Computed values

- ordered W0.75Mo0.25S2 [Imm2], under +1.5% shear between [100] and [010]: DFT (PBEsol) calculated energy band gap 0.8 eV; vs observed: W0.75Mo0.25S2 (alloy, P63/mmc): band gap 2.27 eV (1 layer, 300 K, scanning tunnelling spectroscopy)
- ordered Cd0.625Hg0.375Te [Pm], (010) biaxial strain, ε_∥ = +3%, ε_⊥ = 0: DFT (LDA) (remark: doubtful) elastic strain energy 16.98 meV per atom
- Pb2SSe [P4/nmm]: DFT (r2SCAN) formation enthalpy -0.7 eV atom⁻¹
- CuSnO2 [P4mm]: DFT (LDA) density of states within about 0.2 eV of the Fermi energy 0.458 states/eV per atom, average v_F 3.146 10⁵ m/s
- CoVSi [F-43m]: AM05 conduction-band effective mass 0.35 m_e
- Ga5CdP4 [R3m]: DFT (LDA) density 4.693 g/cm^3, ⟨d_NN⟩ 2.345 Å, lattice parameter along the a axis 3.768 Å, cell length c 50.51 Å, avg. NN distance at the Cd site (4 neighbors) 2.708 Å
- PbSi2Ge3 [C2221]: PET-MAD-S 1.6 (machine-learned potential) energy difference ΔE with respect to the C222 ordered configuration -15.90 meV per atom
- SnGe [F-43m], -0.5% uniaxial strain along [111]: DFT (PBE) calculated energy band gap 0.0 eV
- MoWTaP3 [Cm], under biaxial strain of -2% in the (100) plane: DFT (PBE) lattice parameter along the a axis 8.692 Å, cell length b 3.202 Å, cell length c 6.403 Å, density 10.49 g/cm^3, ⟨d_NN⟩ 2.441 Å, minimum distance from P to its nearest neighbors 2.422 Å
- Al2Co4NbTi [Pmm2]: r2SCAN+rVV10 (remark: doubtful: it includes the strain energy of another functional's geometry) formation enthalpy -0.2 eV atom⁻¹
- GaAlSb2 [Cm], +3% uniaxial strain along [010], other dimensions held: DFT (r2SCAN) ⟨d_NN⟩ 2.678 Å, minimum distance from Ga to its nearest neighbors 2.672 Å, longest Ga bond length in the first coordination shell 2.706 Å
- Hf4CrCN4 [R3m]: DFT (r2SCAN) (remark: doubtful: it includes the strain energy of another functional's geometry) formation enthalpy -1.6 eV atom⁻¹